Computed values

ordered Nb₀.₂₅Ta₀.₇₅Se₂ (space group C2/m) by DFT-r2SCAN → calculated bandgap 0.00 eV
rock-salt PbTe(001) surface (space group Fm3̄m), 16.4 Å thick film by DFT-HSE06 → calculated bandgap 1.31 eV; vs experiment: bulk PbTe (Fm-3m): band gap = 0.3 eV (298 K)
beta-MnO₂ (space group P4₂/mnm) by DFT-PBE → density of states within about 0.4 eV of the Fermi energy 0.237 states/eV per atom, largest local spin magnetic moment μ_spin 2.463 Bohr magnetons; vs experiment: ordered moment = 2.34 μB (rutile, for Mn, neutron scattering)
InAlAsSb (space group P3m1), Te substituting for Sb, 1 in 9 by DFT (LDA) (remark: doubtful) → density of states within about 0.4 eV of the Fermi energy 0.134 states/eV per atom
ordered WSe₁.₅Te₀.₅ (space group P3m1), Mo replacing W (MoW) (next to 3 Se and 3 Te), on 1 of 8 sublattice sites by vdW-DF-C09 → calculated maximum bandgap in the neighbourhood of the Fermi energy 0.835 eV, calculated energy gap between occupied and unoccupied states 0.835 eV
Zr₂VN₃ (space group P3̄m1), neutral Zr-on-vanadium antisite (Zr_V), relative to the pure elements, supercell of 24 atoms by DFT-PBEsol (remark: doubtful) → defect formation energy -1.40 eV
BiSb3S3Te3 (space group Cm), sheet, 2 layers by HSE06@PBE (remark: doubtful: the step to a band edge, which was taken from another method's bands, may not hold here) → electron affinity 3.89 eV
SiS2, (110) film, about 14 Å thick, with Te for the outermost S by DFT-r2SCAN → calculated bandgap 1.90 eV
TiNbSi₄(010) surface (space group Amm2), 5.3 Å thick film by DFT-PBE (remark: doubtful: it includes the strain energy of another functional's geometry) → surface energy per unit area 1.96 J/m²
Hg₄TiGeSe₈ (space group C2), neutral Se vacancy (VSe) (site 3 of 4), relative to the pure elements, supercell of 28 atoms by PET-OMat-S+D3(BJ) (machine-learned potential) → defect formation energy 1.69 eV
Ta₂NbAl₉(100) surface (space group C2/m), 12.7 Å thick film by DFT (LDA) → average nearest-neighbor distance 2.675 Å, distance between the top and bottom atomic planes of the slab 11.64 Å, separation of the closest pair of atoms 2.610 Å
Ti₃CN₂ (space group P3̄m1), P replacing N (PN), 12.5% P doping by BLYP → density of states within about 0.4 eV of the Fermi energy 0.391 states/eV per atom
MAX-phase Ti₂GaC by vdW-DF-cx → density of states within about 0.4 eV of the Fermi energy 0.378 states/eV per atom
Ta₂WMo₂(010) surface (space group Fmmm), 6.9 Å thick film by DFT-PBEsol → average nearest-neighbor distance 2.702 Å, distance between the top and bottom atomic planes of the slab 4.621 Å, separation of the closest pair of atoms 2.661 Å
BiSbTe3 (space group R3m), sheet, 2 layers by PBE+D3(BJ) → average nearest-neighbor distance 3.056 Å, distance between the outermost atomic planes 17.56 Å, mean interlayer d-spacing 10.10 Å
ZrPCl (space group P3m1), S substituting for Cl, under +0.8% of biaxial strain in the (0001) plane, 1 in 9 by RPBE → calculated maximum bandgap in the neighbourhood of the Fermi energy 1.453 eV, calculated energy gap between occupied and unoccupied states 0.000 eV
PbCdTe2 (space group R-3m), (11-20) surface, 9.0 Å film by r2SCAN+rVV10 → surface energy per unit area 0.38 J/m²
ordered Sn₀.₇₅Ge₀.₂₅O₂ (space group P2/m), neutral Ge-on-Sn antisite (GeSn) (site 2 of 2), 24-atom supercell by PBE+D3(BJ) → calculated energy gap between occupied and unoccupied states 0.131 eV
spinel SiGe₂N₄ by DFT-PBEsol → E_f -0.40 eV atom⁻¹
La₅Pb₃ (space group P6₃/mcm), Sr replacing La (SrLa) (8-fold site), on 1 of 20 sublattice sites by DFT-r2SCAN → density of states within about 0.4 eV of the Fermi energy 0.813 states/eV per atom
ordered Ga₀.₅Al₀.₅N(100) surface (space group Pmn2₁), 9.5 Å thick film by DFT (LDA) (remark: doubtful: it includes the strain energy of another functional's geometry) → surface energy per unit area 2.21 J/m²
Ge2PBr, sheet by DFT-PBEsol → electron affinity 4.25 eV
NiTi (space group P2₁/m), neutral B interstitial (Bᵢ), biaxially strained by -1.5% in the (010) plane, supercell of 24 atoms, titanium-rich by DFT-PBE → defect formation energy 0.01 eV
alpha-NaFeO2-type KBiS₂(112̄0) surface, 6.1 Å thick film by r2SCAN+rVV10 → electron affinity 3.37 eV
SrH₂ (space group Fm3̄m), neutral H vacancy (VH), 24-atom supercell by PBE+D3 → calculated maximum bandgap in the neighbourhood of the Fermi energy 1.412 eV, calculated energy gap between occupied and unoccupied states 0.000 eV
tetragonal PbTiO3 (space group P4mm), In substituting for Pb, 16.7% In by RPBE+U → total spin magnetic moment of the cell 0.999 Bohr magnetons, largest local spin magnetic moment μ_spin 0.408 Bohr magnetons
ordered Ge₀.₇Si₀.₃ (space group Imm2), neutral Ge vacancy (VGe) (site 4 of 4), 30-atom supercell, Si-rich conditions by DFT-r2SCAN (remark: doubtful: it includes the strain energy of another functional's geometry) → defect formation energy 3.39 eV
NaGe₃P₃ (space group Pmc2₁), neutral Ge vacancy (VGe) (next to 1 Ge and 3 P), relative to the pure elements, supercell of 28 atoms by PET-OMat-S (machine-learned potential) (remark: doubtful: the cell, or its vacuum, may be too small for this result) → defect formation energy 1.91 eV
ScGaO₃(001) surface (space group Pnma), 7.5 Å thick film by DFT-r2SCAN → average nearest-neighbor distance 1.965 Å, distance between the top and bottom atomic planes of the slab 6.687 Å, separation of the closest pair of atoms 1.889 Å
ordered Ga₁.₅Al₀.₅O₃ (space group Cm), neutral O vacancy (VO) (site 5 of 6), 30-atom supercell by HSE06@PBE → calculated maximum bandgap in the neighbourhood of the Fermi energy 3.389 eV, calculated energy gap between occupied and unoccupied states 3.389 eV; vs experiment: Ga1.5Al0.5O3 (alloy, monoclinic beta, C2/m): band gap = 5.15 eV (film, XPS energy loss onset)
LaCu₂Ge₂(100) surface (space group I4/mmm), 4.2 Å thick film by DFT-r2SCAN → work function φ 4.00 eV
Ca₂Pd₃Ge (space group R3̄m), neutral Ca-on-Ge antisite (CaGe), 24-atom supercell by SCAN → density of states within about 0.4 eV of the Fermi energy 0.425 states/eV per atom